Compound  Symmetry  System  experiment  Functional  Remark  Electron affinity χ [eV]
CdI2-type SnSe<sub>2</sub>  -  sheet, 4 layers thick  SnSe2 (P-3m1): electron affinity 5.18 eV (n-type)  MS2  -  5.17
LiAsSe<sub>2</sub>(110)  C2/m, #12  thickness t = 16.2 Å  -  PBE  -  4.72
Si3GeSn2  Imm2  (100) surface, 6.1 Å film, hydrogen-capped  -  PBEsol  -  3.76
CdI2-type NiO<sub>2</sub>  -  sheet, thickness 1 layer  -  vdW-DF  -  7.27
ZrSiO<sub>4</sub>  -  (001) film, t ≈ 8 Å, outermost O atoms replaced with Se  -  HSE06@PBE  -  3.78
BaS<sub>2</sub>(100)  Cmmm, #65  thickness t = 4.3 Å  -  PBEsol+D3  -  2.29
InGaS3  C2/m  (100) surface, 8.0 Å film  -  r2SCAN+rVV10  -  5.13
SnGeO<sub>4</sub>  -  sheet  -  HSE06  -  5.10
InP(110)  -  thickness t = 10.4 Å  electron affinity 4.4 eV ((110) face, derived from the photoelectric threshold)  r2SCAN  -  4.09
TeCrO6  Pm  two-dimensional structure, 1 layer  -  PBE+D3(BJ)  doubtful  6.81
Sn<sub>3</sub>Ge<sub>2</sub>S<sub>7</sub>Se<sub>3</sub>  -  sheet  -  PBEsol  doubtful  5.52
CdSnO<sub>3</sub>(100)  C2/m, #12  thickness t = 11.6 Å  -  optB88-vdW  -  6.29
BaBiO<sub>2</sub>Cl(100)  Cmcm, #63  thickness t = 5.8 Å  -  HSE06  -  3.26
LiBeAs(100)  P4/nmm, #129  thickness t = 11.3 Å  -  HSE06@PBE  -  2.68
Ga<sub>3</sub>AlAs<sub>4</sub>(010)  Cm, #8  thickness t = 8.2 Å  -  PBE  -  3.97
antifluorite K<sub>2</sub>S(111)  -  thickness t = 8.5 Å  -  PBE  -  1.20
Cs<sub>2</sub>RbI<sub>3</sub>(110)  I4/mmm, #139  thickness t = 15.1 Å  -  PBEsol  -  1.61
BiSb3Te6  Cm  sheet, 1 layer  -  PBE+D3(BJ)  -  4.20
CsCNS(100)  Pnma, #62  thickness t = 15.9 Å  -  r2SCAN  -  0.91
In<sub>2</sub>PSb(11-20)  R3m, #160  thickness t = 6.6 Å  -  PBE  -  4.40
BaSr2O3  P-3m1  (10-10) surface, 6.4 Å film  -  PBE  -  0.80
ZrO<sub>2</sub>  -  (100) film, t ≈ 9 Å, outermost Zr atoms replaced with Hf  -  HSE03  -  1.68
BaZnPF(100)  P4/nmm, #129  thickness t = 4.2 Å  -  vdW-DF2  -  2.82
Ge<sub>10</sub>SiCP<sub>12</sub>  -  sheet  -  SCAN  -  4.39